First-principles data

B7P2As3Sb2 in #160 was studied in TASK, where its electron effective mass equals 0.31 m_e. Within DFT (r2SCAN), Zn2Ge2P2SbAs in #1 is found to have a lowest zone-center optical phonon frequency (negative if imaginary) of 76.71 cm^-1. Within DFT (r2SCAN), AlAg5 in #123 (ε_[100] = -0.75%, uniaxial) (remark: without LO-TO splitting) is found to have a highest Γ-point phonon frequency of 244 cm^-1. TiSn2Se6 in C2/m (-1% biaxial strain in the (001) plane) was studied in rVV10, where its near-Fermi-level density of states (DOS, window half-width ≈ 0.2 eV) equals 0.370 states/eV per atom, its strain energy per atom equals 1.297 meV/atom and its ⟨σ_∥⟩ (tension positive) equals -0.772 GPa. Within DFT (PBEsol), InTi2ScC in #123 is found to have a lowest zone-center optical phonon frequency (negative if imaginary) of 142.4 cm^-1, a ρ_ph(300 K) in the ab plane of 43.06 μΩ cm, a phonon-limited resistivity along the c axis at room temperature of 30.12 μΩ cm, a λ_ep of 0.319 and a conduction-electron mean free path at room temperature of 4.718 nm. InAg2Y in #139 was studied in DFT (r2SCAN), where its volume per atom equals 21.0 Å3/atom. Experiment gives InAg2Y (Fm-3m) a volume of 20.66 Å³/atom (diffraction). Within DFT (r2SCAN), InS in #58 (ε_biax = +0.5% in the (100) plane) is found to have an a-axis length of 4.653 Å, a lattice parameter b of 10.71 Å, a c-axis length of 3.983 Å, a crystal density of 4.915 g cm⁻³, an average nearest-neighbor distance ⟨d_NN⟩ of 2.527 Å and a shortest S–neighbor distance in the first coordination shell of 2.527 Å. As measured, InS (Pnnm) has a = 4.443, b = 10.642, c = 3.94 Å (diffraction, on the paper's own axes). As measured, unstrained InS (Pnnm) has a density of 5.18 g/cm³. Within PET-OMAD-S (machine-learned potential), InAgMg2Se4 in #121 (remark: without LO-TO splitting) is found to have a highest Γ-point phonon frequency of 274 cm^-1.